DFT results

PW91 run on calcium fluoride (Pmc2₁) finished: atomic volume = 14.6 Å³ per atom; vs measured: CaF2 (Fm-3m): volume = 13.59 Å³/atom (diffraction)
PW91 run on gold (Im3̄m) finished: atomic volume = 17.9 Å³ per atom; vs measured: Au (Fm-3m): volume = 16.88 Å³/atom (293 K, diffraction)
GGA-PBE run on barium magnesium zinc arsenide (Ba₄MgZnAs₄) (I222) finished: atomic volume = 32.1 Å³ per atom
PBE+D3 run on ClNZn₂ (R3m), under biaxial strain of -1% in the (0001) plane finished: atomic volume = 16.7 Å³ per atom
DFT-LDA run on thallium copper tin nitride (TlCuSnN₂) (P4̄m2) finished: atomic volume = 17.0 Å³ per atom
GGA-PBEsol run on NaCl-type yttrium monoselenide, at p = 1 GPa finished: atomic volume = 22.8 Å³ per atom; vs measured: YSe (Fm-3m) at ambient pressure: volume = 23.19 Å³/atom (diffraction)
DFT-LDA run on SnSi2Ge3 (P3m1), +1% uniaxial strain along [0001] finished: atomic volume = 23.1 Å³ per atom
r2SCAN+D3(BJ)-ATM run on GeSi2O6 (C222), at 3 GPa finished: atomic volume = 14.1 Å³ per atom
SevenNet-l3i5 (machine-learned potential) run on magnesium aluminum oxide (Mg₃Al₂O₆) (R3m), at p = 4 GPa finished: atomic volume = 10.5 Å³ per atom
r²SCAN run on barium zirconium niobium oxide (Ba₃ZrNb₂O₉) (Cmmm) finished: atomic volume = 14.1 Å³ per atom
PET-OMat-S (machine-learned potential) run on c-boron arsenide finished: atomic volume = 14.0 Å³ per atom; vs measured: volume = 13.63 Å³/atom (diffraction)
MACE-MPA-0+D3(BJ) (machine-learned potential) run on In4Sb3P (P-43m), -1.5% uniaxial strain along [110] finished: atomic volume = 32.1 Å³ per atom